Simulation summary

- YBaLiTe3 (No. 63): r²SCAN+rVV10 density 5.33 g/cm³, energy above competing phases -21 meV/atom, cohesive energy 4.36 eV/atom
- V3Ta2Si3 (No. 108): r2SCAN calculated band gap 0.00 eV
- AlB15As8P8 (No. 5): r²SCANh calculated band gap with spin-orbit coupling 1.60 eV, density 4.11 g/cm³, energy above competing phases 90 meV/atom
- ZnMg4O5 (No. 12), (31-2)-oriented surface: the study of adsorption in HSE06+D4 (starting from r²SCAN's structures) adsorption energy of H2O by HSE06+D4 -0.62 eV, adsorption energy of NH3 by HSE06+D4 -0.62 eV, adsorption energy of H2O less that of NH3 by HSE06+D4 -0.01 eV
- ThNCl (thorium nitride chloride) (No. 166), (0001)-oriented surface: r²SCAN+rVV10 semilocal electron affinity 3.75 eV, semilocal ionisation energy 6.09 eV
- Be16ZrGe7Si8P32 (No. 82): r²SCANh calculated band gap 1.83 eV
- Sn3Ba2O8 (No. 12): r²SCAN, averaged at 300 K, over all directions mean hole mass 2.70 mₑ
- Bi3SbO7 (No. 2): HSE06 calculated least direct gap 3.61 eV, calculated band gap with spin-orbit coupling 3.27 eV; vs experimental value: band gap = 2.71 eV (powder, UV-vis diffuse reflectance)
- Ti8La8Sb7AsO48 (No. 149), (10-11)-oriented surface: r2SCAN surface energy 0.95 J/m²
- L21 AlFeCo2: r2SCAN formation energy -0.40 eV per atom; vs experimental value: AlFeCo2 (alloy, Pm-3m): formation enthalpy = -90 kJ/mol (298 K, high-temperature direct synthesis calorimetry)
- Ru2LaGe2 (No. 139): r2SCAN density 8.58 g/cm³, energy above competing phases -129 meV/atom, cohesive energy 5.59 eV/atom, states at Fermi level 0.38 per eV per atom
- HgCaO2 (No. 166): HSE06+D3 calculated band gap 3.82 eV
- NiFe3As8 (No. 10): r2SCAN (remark: the magnetic order is undecided) magnetic moment 0.00 μB per atom
- Ca2Rh3Zn (R-3m), (0001) surface: RPBE adsorption energy of N by RPBE -1.06 eV
- CdCu2GeTeSe3 (No. 8): HSE06 calculated least direct gap 0.80 eV
- SrCa2O3 (Immm): HSE06 calculated band gap 5.06 eV
- NpAs2 (neptunium diarsenide) (No. 129): r²SCAN+rVV10 density 9.89 g/cm³, energy above competing phases 38 meV/atom, cohesive energy 4.58 eV/atom, states at Fermi level 0.40 per eV per atom
- BeZnTe2 (No. 122), (110)-oriented surface, slab: large: the study of adsorption in HSE06 (starting from r²SCAN+rVV10's structures) adsorption energy of H2O by HSE06 -1.01 eV
- Ir3Mo (No. 221): r2SCAN volume 14.4 Å³ per atom; vs experimental value: Ir3Mo (P63/mmc): volume = 14.29 Å³/atom (diffraction)
- wurtzite-derived orthorhombic zinc tin nitride (No. 33): r²SCANh calculated band gap 1.23 eV
- CuC3N7H4 (No. 2): r²SCAN+rVV10 volume 10.8 Å³ per atom; vs experimental value: volume = 11.46 Å³/atom (173 K, diffraction)
- CaFeSi (P4/nmm), (001) surface: r2SCAN work function 2.01 eV
- MgBeSi2P4 (I-4): evGW0 calculated band gap 2.32 eV
- A15 Nb3Os (Pm-3n), (221) surface: PBEsol work function 3.88 eV
- Ca5Ge2N6 (No. 15): r²SCAN+rVV10 bulk modulus 93 GPa
- Pd2YSr (No. 11): r²SCAN+rVV10 formation energy -0.74 eV per atom
- Zn3Ba2Si (No. 69): r2SCAN formation energy -0.32 eV per atom
- AlCdAgTe3 (No. 8), (100)-oriented surface: r2SCAN (remark: may be polar) surface energy 0.33 J/m²
- TlO2H (No. 62): r2SCAN volume 11.8 Å³ per atom
- Cu3AsS4 (Pmn21), (110) surface: r2SCAN ionization energy 4.98 eV
- In5CuTe8 (No. 5): the study of doping limits (r²SCAN+rVV10, against HSE06's band edges) n-type doping limit below the conduction-band bottom 0.034 eV, p-type doping limit above the valence-band top 0.15 eV
- Cu3TlS3 (No. 223), (211)-oriented surface: r2SCAN surface energy 0.35 J/m²